Calculated properties

- Al6Be8Mg3N16Si2 (space group #164): HSE06 with spin-orbit coupling where it matters, at 300 K electron density-of-states effective mass (HSE06) 0.69 m₀
- AlCuZn2Zr2 (space group #12): DFT (PBEsol) largest atom-resolved magnetic moment 0.41 Bohr magnetons, magnetisation μ0M 0.17 T, absolute DOS spin polarization at EF 29 %, magnetic energy difference ΔE = E_other − EFM (lowest-energy other order) 10 meV per magnetic atom
- AsGeSi4 (space group #166): r²SCAN+D4 bulk elastic modulus 88 GPa
- w-boron nitride, hydrogen at an interstitial site (H_i): r²SCAN, against HSE06's band edges donor energy level below the bottom of the conduction band 2.76 eV, acceptor energy level EA measured from the top of the valence band 3.78 eV, ionisation energy of the defect's deepest level with respect to the closer band edge 2.76 eV, formation energy of interstitial H⁺ with the Fermi level at the valence band maximum 2.15 eV
- Cd2HgO3 (space group #166): DFT (r2SCAN) enthalpy of formation -0.98 eV per atom
- BiO3Sb (space group #14): r²SCANh mean atomic volume 16.9 Å^3/atom
- Ge3O20Sn7 (space group #65): hybrid DFT (HSE06) net spin moment 0.00 Bohr magnetons per atom
- BaCuSi(031) (space group #71): DFT (r2SCAN) work function 2.86 eV
- AsCa4LaSe4 (space group #87): r²SCAN+rVV10 net spin moment 0.00 Bohr magnetons per atom
- Ga3Al4Sb7 (space group Imm2), (010) surface: DFT (r2SCAN) surface formation energy 0.56 J/m^2
- NaS4Ti (space group #14): r²SCAN+rVV10 bulk elastic modulus 30 GPa
- MoO6Sr3 (space group #14): DFT (r2SCAN) bulk elastic modulus 103 GPa
- H-LaBO3 (space group P21/m): an estimate of Ce³⁺'s light (r²SCAN+U ΔSCF and a learned potential's force constants) Ce(III) luminescence Stokes shift (est.) 0.21 eV, est. emission FWHM per band (Ce³⁺ doublet, 300 K) 191 meV
- SSe7Zr4 (space group #156): r²SCAN+rVV10 bulk elastic modulus 34 GPa
- diamond-cubic Ge (space group Fd-3m), P on Ge's site: the study of a defect (r²SCAN, against HSE06's band edges) formation energy of the defect with the Fermi level at mid-gap, under growth conditions that favour it 0.58 eV
- CeLaO2 (space group #166): DFT (r2SCAN) ρ 7.85 g/cm3, formation energy ΔEcp relative to the most competing phases 0 meV/atom, E_coh 6.47 eV per atom, DOS(EF) 0.53 per eV per atom
- LiInS2 (lithium thioindate) (space group #141): DFT (r2SCAN) mean atomic volume 19.0 Å^3/atom [experimental value: LiInS2 (Pna21): volume 22.43 Å³/atom (diffraction)]
- ThCr4C4 (space group I4/m): DFT (r2SCAN) enthalpy of formation -0.15 eV per atom
- Cu2O5TlV (space group #99): r²SCAN+U+rVV10 ρ 5.92 g/cm3, formation energy ΔEcp relative to the most competing phases 127 meV/atom
- NaPd3 (space group #194): DFT (r2SCAN) mean atomic volume 15.7 Å^3/atom
- AlCo2P (space group #123): DFT (r2SCAN) mean atomic volume 13.4 Å^3/atom
- RbTe2Zr3 (space group #129): rev-vdW-DF2 net spin moment 0.00 Bohr magnetons per atom
- Cd2Cu4Ga4NaZn (space group #127): DFT (r2SCAN) ρ 7.42 g/cm3, E_coh 2.70 eV per atom, DOS(EF) 0.268 per eV per atom
- Mo2SiSe4S2 (space group P21/c): DFT (r2SCAN) mean atomic volume 25.1 Å^3/atom